Simulation summary

DFT-LDA predicts that Cr5Te8 (P-3m1) (at 1 GPa) has a net moment of 1.05 μB per atom. As measured, CrTe1.6 (alloy, C2/m) at ambient pressure has a saturation moment per atom of 0.9231 μB (saturation magnetization).
DFT-LDA gives MnZrO3 (R3c) a net moment of 0.00 μB per atom.
DFT (PBEsol) predicts that a sheet of MnFeF4 has a net moment of 1.50 μB per atom.
r2SCAN meta-GGA predicts that cubic SrVO3 (Pm-3m) has a net moment of 0.20 μB per atom.
r2SCAN meta-GGA gives KLaCrO3 (C2) (+2.4% biaxial strain in the (001) plane) a net moment of 0.00 μB per atom.
DFT (PBE) predicts that MoMnO4 (Cmmm) (at 5 GPa) has a net moment of 0.41 μB per atom.
PBE+U predicts that Rb2Cr2Sb2O7 (C2/m) has a net moment of 0.00 μB per atom.
PW91 predicts that a 2D form of NiO (nickelous oxide) has a net moment of 0.58 μB per atom.
r2SCAN meta-GGA gives Li3Cr4O8 (R-3m) a net moment of 0.73 μB per atom.
revPBE predicts that MnS (manganous sulfide) (Cmc21) has a net moment of 0.00 μB per atom.
revPBE gives TiV2NbO8 (Cmmm) a net moment of 0.25 μB per atom.
HSE06+D3(BJ)-ATM gives VMoSe3S (P3m1) a net moment of 0.17 μB per atom.
DFT (PBEsol) predicts that MnSe (manganese monoselenide) (P63/mmc) (on the lattice of MnTe) has a net moment of 2.30 μB per atom.
DFT-LDA gives MnFe5 (P-3m1) (+0.75% biaxial strain in the (0001) plane) a net moment of 1.81 μB per atom.
DFT (PBE) gives CoAgCu6 (P4/mmm) (-3% biaxial strain in the (001) plane, other dimensions held) a net moment of 0.14 μB per atom.
r2SCAN meta-GGA predicts that a 2D form of Mn2AsPS6 has a net moment of 0.80 μB per atom.